## W2FeB2 (P4/mbm), +1.5% [001] uniaxial strain
mBEEF results
net magnetic moment μ: 0.40 μB/atom

## Si2CGe (Cmm2)
DFT-PBEsol results
cell volume per atom: 15.0 Å³ per atom

## Pb2YSbO6 (Fm-3m)
DFT (r2SCAN) results
median ħω of optical transitions: 6.409 eV

## Ti3Co2Au3 (P-62m), under 4 GPa
DFT (r2SCAN) results
volume strain ε_V: -2.141 %

## ordered Mg0.5Cd0.5BeS2 (P3m1)
DFT-PBEsol results
K_0: 71 GPa

## WGaBr6 (F-43m)
hybrid DFT (HSE06) results
density of electronic states g(E) within roughly 0.2 eV on either side of the Fermi level: 0.900 states/eV per atom

## NaNCO (R3m), under 4 GPa
DFT (LDA) results
cell volume per atom: 11.7 Å³ per atom
lab value: NaNCO (R3m) at ambient pressure: volume 13.93 Å³/atom (diffraction)

## ordered Sn0.75Ge0.25Te (P2/c), -1.5% [001] uniaxial strain
DFT (r2SCAN) results
distance from Sn to its farthest first-shell neighbor: 3.384 Å
⟨ε_⊥⟩: 0.356 %